Simulation summary

With PET-OMat-S (machine-learned potential), we obtain for Fe (space group No. 225) a longitudinal sound velocity vl (polycrystalline) of 5.189 km/s, a speed of sound (shear waves, polycrystal) of 3.335 km/s and a Debye temperature from elastic constants of 500.8 K. When Fe (Im-3m) is measured, the longitudinal speed of sound is 5900 m/s (typical value), the transverse speed of sound is 3.22 km/s (soft iron) and the Debye temperature is 470 K (compiled low-temperature limit).

With LDA, we obtain for the (110) face of Ti2ZrCN2 (space group No. 107) (6.5 Å film) an E_vac − EF of 3.43 eV.

With MACE-MPA-0 (machine-learned potential), we obtain for the (010) face of TaNb2C3 (space group No. 71) (8.9 Å film) an E_surf of 1.68 J/m^2.

Calculations on Ca substituting for La (site 1 of 3) in Cs3La3Si2I4 (space group Cc) (1 in 6) with r2SCAN yield a net magnetic moment of the simulation cell (spin only) of 1 μB and a largest on-site spin moment of 0.182 μB.

With LDA, we obtain for Cr replacing Nb (CrNb) in ordered Ta0.5Nb0.5C (space group No. 166) (1 in 7) a unit-cell edge length a of 3.118 Å, a c of 15.25 Å, an average of the 6 shortest interatomic distances from the doping site of 2.172 Å and a per-atom volume change ΔV/V0 of -1.434 %.

Calculations on Heusler ScCu2In with WC (remark: doubtful: it includes the strain energy of another functional's geometry) yield an enthalpy of formation of -0.31 eV per atom.

With PBE+D3(BJ), we obtain for ordered Hf0.25Zr0.5Ti0.25Te2 (space group No. 10) an average volume per atom of 27.4 Å3/atom.

With PET-MAD-S 1.6 (machine-learned potential), we obtain for ordered In0.6Al0.4As0.4Sb0.6 (space group No. 160) a bulk modulus B0 of 50 GPa.

Calculations on the (11-20) face of AlYO3 (space group No. 156) (5.0 Å film) with LDA yield an electron affinity of 2.97 eV.

With PBEsol, we obtain for cubic SrTiO3 (space group Pm-3m) an average volume per atom of 11.8 Å3/atom. Measurements on it find a volume of 11.85 Å³/atom (diffraction).

Calculations on the (001) face of Co3B (space group No. 62) (6.5 Å film) with r2SCAN+rVV10 yield a net spin moment of 1.12 Bohr magnetons per atom.

Calculations on a neutral O interstitial in Sc3AlN4 (space group Pm-3m) (32-atom cell, from the pure elements) with PBE (remark: doubtful: it includes the strain energy of another functional's geometry) yield an energy of formation of 1.56 eV.

With PBEsol, we obtain for Ti3AlCrN5 (space group No. 8) an enthalpy of formation of -1.50 eV per atom.

Calculations on a sheet of CdPO3 with PBE+SOC yield an ionization potential of 7.72 eV.

Calculations on a neutral Se self-interstitial (Se_i) in 1T-PtSe2 (27-atom cell, Pt-rich) with optB88-vdW (remark: doubtful: it includes the strain energy of another functional's geometry) yield an energy of formation of 4.76 eV.

Calculations on the (010) surface of TiO2 (space group Pnma) (3.8 Å film) with PBE yield an ionization potential of 7.81 eV. As measured, TiO2 (phase not stated) has an ionisation energy of 7.3 eV.

Calculations on the (11-20) face of B4 MgSe (10.5 Å film) with HSE06@PBE yield a calculated minimum direct band gap of 3.745 eV. In the lab, bulk MgSe (zinc blende, F-43m) shows a band gap of 4.05 eV (300 K).

Calculations on the (100) face of NbNiAl2 (space group No. 119) (5.7 Å film) with PBEsol yield an average nearest-neighbor distance ⟨dNN⟩ of 2.587 Å, a geometric slab thickness excluding atomic radii of 3.968 Å and a shortest interatomic distance of 2.540 Å.

Calculations on the (11-20) surface of wurtzite InN (space group P63mc) (5.3 Å film) with PBEsol yield an E_surf of 1.50 J/m^2.

With PBE, we obtain for Li6MnCl8 (space group No. 225) a largest on-site spin moment of 4.346 μB, a ν_VRH of 0.253, a longitudinal sound velocity vl (polycrystalline) of 4.650 km/s, a speed of sound (shear waves, polycrystal) of 2.675 km/s and a Debye temperature from elastic constants of 333.8 K.

With PBEsol, we obtain for Se replacing C (SeC) in TaWCN (space group No. 25) (1 in 8) a density of states within about 0.4 eV of the Fermi energy of 0.134 states/eV per atom.

Calculations on Sb replacing Si (SbSi) (next to 3 Co and 6 Ti) in Ti3Co3GeSi2 (space group No. 174) (1 in 6) with PBEsol yield a density of states within about 0.4 eV of the Fermi energy of 0.782 states/eV per atom.

Calculations on a two-dimensional structure of CdI2-type HfSe2 (2 layers) with LDA yield an electron affinity of 5.35 eV.

Calculations on In substituting for Al in MoAlSi (space group P3212) (1 in 9) with PET-OMat-S (machine-learned potential) yield an energy of substitution of 1.87 eV.

Calculations on the (11-20) surface of In4GaP5 (space group R3m) (4.1 Å film) with r2SCAN yield an average nearest-neighbor distance ⟨dNN⟩ of 2.428 Å, a geometric slab thickness excluding atomic radii of 2.612 Å and a shortest interatomic distance of 2.282 Å.

With r2SCAN, we obtain for the (11-20) face of ordered Zr0.5Ti0.5C (space group No. 166) (6.4 Å film) (remark: doubtful) a density of states within about 0.2 eV of the Fermi energy of 0.151 states/eV per atom.

Calculations on VNbO4 (space group No. 22) with r2SCAN yield a net spin moment of 0.33 Bohr magnetons per atom.

Calculations on the (11-20) face of BePdF6 (space group No. 148) (9.6 Å film) with PBE yield a calculated minimum direct band gap of 0.392 eV.

With LDA, we obtain for CdSnSeTe (space group No. 160) a density of states within about 0.2 eV of the Fermi energy of 0.200 states/eV per atom and an average electron speed at the Fermi level of 5.455 10⁵ m/s.

With PET-OMat-S (machine-learned potential), we obtain for the (010) face of SnGeSiN4 (space group No. 11) (6.3 Å film) an E_surf of 1.69 J/m^2.

With PET-MAD-S 1.6 (machine-learned potential), we obtain for Ge substituting for Ga (site 2 of 3) in InGaN2 (space group Cm) (1 in 9) an energy of substitution of 0.54 eV.

Calculations on rock-salt NaF (space group Fm-3m) with PBEsol yield an average volume per atom of 12.4 Å3/atom. In experiments on it, the volume is 12.49 Å³/atom (341 K, diffraction).